1. rhombohedral CoOSc$_2$ (#166), -3% [0001] uniaxial strain: PET-OMat-S (machine-learned potential) atomic volume 14.3 Å³ per atom
2. NbW2Mo4 (C2/m), +0.8% uniaxial strain along [001]: DFT (PBEsol) atomic volume 15.8 Å³ per atom
3. tetragonal Cu$_4$Si (#87), +1% [110] uniaxial strain: r2SCAN meta-GGA atomic volume 11.6 Å³ per atom
4. cubic Fe$_4$InTi (#216): MS-B86bl (remark: doubtful) atomic volume 13.4 Å³ per atom
5. monoclinic Cd$_2$HgMg$_2$Te$_5$ (#8), +1% (001) biaxial strain: r2SCAN meta-GGA atomic volume 35.0 Å³ per atom
6. orthorhombic R-13 (CClF$_3$) (#36), 4 GPa: r²SCAN+D3(BJ) atomic volume 12.7 Å³ per atom
7. wolframite-type indium niobate, -1.6% [100] uniaxial strain: r2SCAN meta-GGA atomic volume 12.1 Å³ per atom [expt.: unstrained InNbO4 (P2/c): volume = 11.96 Å³/atom (diffraction)]
8. tetragonal Co$_2$GeTi (#131): PET-OMat-S (machine-learned potential) atomic volume 12.7 Å³ per atom
9. triclinic C$_6$H$_2$B$_2$Cl$_2$S$_4$ (#2): r²SCAN+D3(BJ) atomic volume 17.8 Å³ per atom
10. rhombohedral Hg$_2$Mg$_2$SnTe$_5$ (#160): DFT (PBEsol) atomic volume 27.5 Å³ per atom
11. C14 Co$_2$Ta (#194): r2SCAN meta-GGA atomic volume 12.3 Å³ per atom [expt.: Co2Ta (Fd-3m): volume = 12.59 Å³/atom (diffraction)]
12. tetragonal Cr$_8$Hf$_2$TaW (#115): MS-B86bl atomic volume 13.7 Å³ per atom
13. trigonal HfSe$_{10}$Sn$_4$ (#164), -3% [1$\bar{1}$00] uniaxial strain: r²SCAN+D3(BJ) atomic volume 25.7 Å³ per atom
14. orthorhombic Ge$_2$Ni$_4$Si$_2$Zr$_3$ (#71), +1% (010) biaxial strain: HSE06 hybrid DFT atomic volume 14.6 Å³ per atom
15. tetragonal B$_3$CNi$_8$ (#89), +2.4% (110) biaxial strain: HISS atomic volume 8.6 Å³ per atom
16. tetragonal Ge$_3$Nb$_2$SiTa$_4$Zr$_2$ (#107): r2SCAN meta-GGA atomic volume 17.8 Å³ per atom
17. monoclinic Li2 Lu1 Mn1 Se4 (P2/m): DFT (PBEsol) atomic volume 19.8 Å³ per atom
18. FeCo2Ga3 (P4/mmm), +2% biaxial strain in the (001) plane: DFT (PBEsol) atomic volume 11.7 Å³ per atom
19. monoclinic C$_6$N$_{12}$O$_{16}$ (#14), 2 GPa: rVV10 atomic volume 10.7 Å³ per atom [expt.: C6N12O16 (P21/c) at ambient pressure: volume = 12.14 Å³/atom (298 K, diffraction)]
20. trigonal Se$_2$SnTe$_4$Zn$_5$ (#156): DFT (PBEsol) atomic volume 27.8 Å³ per atom
21. RhNi7 (Fm-3m), -2.4% biaxial strain in the (001) plane: r2SCAN meta-GGA atomic volume 10.8 Å³ per atom
22. rhombohedral HfNi$_2$Ru$_6$Sc$_3$ (#160): SOGGA11 atomic volume 15.9 Å³ per atom
23. monoclinic Cd$_2$Pb$_3$S$_5$ (#12): DFT-LDA atomic volume 22.8 Å³ per atom
24. tetragonal GeMnSc (#139): DFT (PBEsol) atomic volume 16.0 Å³ per atom
25. trigonal As$_2$In$_4$NP (#156), 4 GPa: PET-MAD-S 1.6 (machine-learned potential) atomic volume 23.0 Å³ per atom
26. orthorhombic AlO$_3$Ti (#62), -1.5% [010] uniaxial strain: DFT (PBEsol) atomic volume 8.9 Å³ per atom
27. tetragonal GaGeLiSe$_4$ (#82): HSE06 hybrid DFT atomic volume 25.0 Å³ per atom
28. trigonal ClEu$_2$H$_3$ (#164), +2.4% (0001) biaxial strain: HISS atomic volume 16.9 Å³ per atom
29. Sc3GaAl2N6 (Cm), -0.8% uniaxial strain along [001]: PET-MAD-S 1.6+D3(BJ) (machine-learned potential) atomic volume 11.9 Å³ per atom
30. tetragonal Al$_4$IrNi$_2$Pt (#107), +1.5% [110] uniaxial strain: r2SCAN meta-GGA atomic volume 13.0 Å³ per atom
31. Fe5Co2Ni (I4/mmm), -2% biaxial strain in the (001) plane: PET-OMat-S (machine-learned potential) atomic volume 11.4 Å³ per atom
32. tetragonal AsIrZr (#131): r²SCAN+SOC atomic volume 19.6 Å³ per atom